First-principles data

Q: What does HSE06 give for Sr2SnSb2 (Immm) (on the lattice of Sr2SnBi2)?
A: The calculated band gap is 0.00 eV.

Q: What does PBEsol give for CaIrO3-type Al2O3 (Cmcm) (at 1.5 GPa)?
A: The calculated band gap is 4.54 eV.
Measurements on Al2O3 (R-3c) at ambient pressure find a band gap of 8.8 eV.

Q: What does HSE06+D3 give for C₁₆H₁₀ZnN₄O₂ (#2) (+1.2% [100] uniaxial strain)?
A: The calculated band gap is 3.51 eV.

Task: estimate the HSEsol result for Mg₂LuBiO₆ (#146).
Answer: calculated band gap 3.54 eV

Q: What does PBEsol+D3 give for rhombohedral S (#148) ((0001)-plane biaxial strain: +2.25%)?
A: The calculated band gap is 2.16 eV.
In experiments on unstrained S (orthorhombic, Fddd), the band gap is 2.6 eV.

Q: What does HSE06 give for VCoGe₂ (#129) ((001)-plane biaxial strain: -1%)?
A: The calculated band gap is 0.00 eV.

Task: estimate the r2SCAN result for NbHfB₂ (#38) (same cell size and shape as NbMoB₂).
Answer: calculated band gap 0.00 eV

Q: What does TASK give for TaW₂Al₅ (#123)?
A: The calculated band gap is 0.00 eV.

Task: estimate the HSEsol result for CsO₂I (#15).
Answer: calculated band gap 2.82 eV

Task: estimate the r2SCAN result for IrPb₂ (#225).
Answer: calculated band gap 0.00 eV

Q: What does BEEF-vdW give for Hf₂ZrSnS₈ (#3)?
A: The calculated band gap is 0.39 eV.

Q: What does HSE06 give for MgCu2ZnO4 (Pmm2) (Pmm2 order with 67% unlike pairs)?
A: The calculated band gap is 0.00 eV.